Simulation summary

## Zn2SiSe4 (I-4)
HSE results
mean atomic volume: 23.6 Å^3/atom

## Zn$_8$Ta$_7$VO$_{28}$ (No. 8), non-spin-polarized
r2SCANh results
mean atomic volume: 13.2 Å^3/atom

## Ni$_2$CrTe$_3$ (No. 11)
r2SCAN+rVV10 results
mean atomic volume: 22.1 Å^3/atom

## Zn$_2$InSb$_5$ (No. 8)
r2SCAN+rVV10 results
mean atomic volume: 26.5 Å^3/atom

## Ti$_3$FeNi$_{12}$ (No. 187)
r²SCAN results
mean atomic volume: 11.3 Å^3/atom

## InSn6Se8 (R-3)
r2SCAN+rVV10 results
mean atomic volume: 29.0 Å^3/atom

## Na$_2$Ga$_4$O$_7$ (No. 162)
r2SCAN+rVV10 results
mean atomic volume: 11.3 Å^3/atom

## NaCu$_7$Ga$_8$O$_{16}$ (No. 1)
r²SCAN results
mean atomic volume: 12.1 Å^3/atom

## CaCd$_2$P$_2$ (No. 164)
r²SCAN results
mean atomic volume: 22.4 Å^3/atom
expt.: volume = 22.28 Å³/atom (diffraction)

## YAuO$_2$ (No. 194)
HSE results
mean atomic volume: 16.5 Å^3/atom

## Nb$_3$O (No. 167)
r2SCAN+rVV10 results
mean atomic volume: 14.8 Å^3/atom

## NbFeAl (No. 38)
r²SCAN results
mean atomic volume: 14.5 Å^3/atom